DFT results

| crystal | symmetry | theory | result | observed |
|---|---|---|---|---|
| orthorhombic Zn3Cd2S4Te | No. 44 | PBEsol | density 4.908 g/cm³; mean distance to the nearest neighbour 2.408 Å; lattice constant a 3.989 Å; lattice constant b 4.027 Å; lattice constant c 28.51 Å; mean distance from Zn to its 4 nearest neighbours 2.392 Å | - |
| ZrSnSi2O8 | Immm | PBE | density 5.246 g/cm³; mean distance to the nearest neighbour 1.859 Å; lattice constant a 5.939 Å; lattice constant b 6.405 Å; lattice constant c 6.559 Å; mean distance from Sn to its 6 nearest neighbours 2.081 Å | - |
| tetragonal Al4As3PO16 | No. 82 | PBEsol | density 2.647 g/cm³; mean distance to the nearest neighbour 1.677 Å; lattice constant a 7.180 Å; lattice constant c 15.08 Å; mean distance from As to its 4 nearest neighbours 1.699 Å; mean distance from P to its 4 nearest neighbours 1.546 Å | - |
| Zn2InGa3Te8 | C2 | PBEsol | density 5.766 g/cm³; mean distance to the nearest neighbour 2.649 Å; lattice constant a 8.427 Å; lattice constant b 11.94 Å; lattice constant c 8.445 Å; β of the conventional cell 90.01 ° | - |
| triclinic AlInGa6N8 | No. 1 | r2SCAN | density 5.922 g/cm³; mean distance to the nearest neighbour 1.938 Å; lattice constant a 6.145 Å; lattice constant b 6.151 Å; lattice constant c 6.447 Å; mean distance from In to its 4 nearest neighbours 2.104 Å | - |
| hexagonal Pt6GeGaSi | No. 174 | r2SCAN | density 16.38 g/cm³; mean distance to the nearest neighbour 2.478 Å; lattice constant a 6.593 Å; lattice constant c 3.610 Å; mean distance from Si to its 9 nearest neighbours 2.511 Å; mean distance from Ga to its 9 nearest neighbours 2.635 Å | - |
| orthorhombic Ti2As2O | No. 63 | PBE | density 3.711 g/cm³; mean distance to the nearest neighbour 2.100 Å; lattice constant a 11.05 Å; lattice constant b 8.291 Å; lattice constant c 5.111 Å; mean distance from Ti to its nearest neighbour 1.817 Å | - |
| tetragonal La3BiSc2Al2O12 | No. 81 | PBEsol | density 6.754 g/cm³; mean distance to the nearest neighbour 2.026 Å; lattice constant a 5.488 Å; lattice constant c 7.850 Å; mean distance from La to its 8 nearest neighbours 2.606 Å; mean distance from Bi to its 8 nearest neighbours 2.602 Å | - |
| cubic GeCSn14 | No. 216 | r2SCAN | density 5.720 g/cm³; mean distance to the nearest neighbour 2.615 Å; lattice constant a 12.66 Å; mean distance from Ge to its 4 nearest neighbours 2.663 Å; mean distance from C to its 4 nearest neighbours 2.356 Å | - |
| rhombohedral MgAl3Si8 | No. 166 | PBEsol | density 2.585 g/cm³; mean distance to the nearest neighbour 2.501 Å; lattice constant a 7.307 Å; lattice constant c 13.75 Å; mean distance from Mg to its 8 nearest neighbours 2.775 Å; mean distance from Al to its 8 nearest neighbours 2.750 Å | - |
| orthorhombic TiW2ReS8 | No. 25 | PBE+D3(BJ) | density 6.895 g/cm³; mean distance to the nearest neighbour 2.394 Å; lattice constant a 3.191 Å; lattice constant b 11.73 Å; lattice constant c 5.523 Å; mean distance from W to its 6 nearest neighbours 2.407 Å | - |
| monoclinic MgScZr6Si8 | No. 5 | PBE | density 4.908 g/cm³; mean distance to the nearest neighbour 2.589 Å; lattice constant a 8.420 Å; lattice constant b 9.927 Å; lattice constant c 7.648 Å; β of the conventional cell 117.1 ° | - |
| monoclinic Ga4Al2P3Sb2As | No. 8 | PBE | density 4.273 g/cm³; mean distance to the nearest neighbour 2.449 Å; lattice constant a 15.18 Å; lattice constant b 4.077 Å; lattice constant c 9.717 Å; β of the conventional cell 105.8 ° | - |
| monoclinic Sn2TeS2Se | No. 8 | PBE+D3(BJ) | density 5.545 g/cm³; mean distance to the nearest neighbour 2.658 Å; lattice constant a 13.71 Å; lattice constant b 3.838 Å; lattice constant c 6.589 Å; β of the conventional cell 118.6 ° | - |
| sulvanite-type Cu3TaS4 | P-43m | r2SCAN | density 5.008 g/cm³; mean distance to the nearest neighbour 2.325 Å; lattice constant a 5.493 Å; mean distance from S to its 4 nearest neighbours 2.343 Å | a = 5.514 Å (powder) |
| triclinic SnPbSi3Ge5 | No. 1 | PBEsol | density 5.301 g/cm³; mean distance to the nearest neighbour 2.455 Å; lattice constant a 5.798 Å; lattice constant b 7.066 Å; lattice constant c 7.102 Å; mean distance from Sn to its 4 nearest neighbours 2.631 Å | - |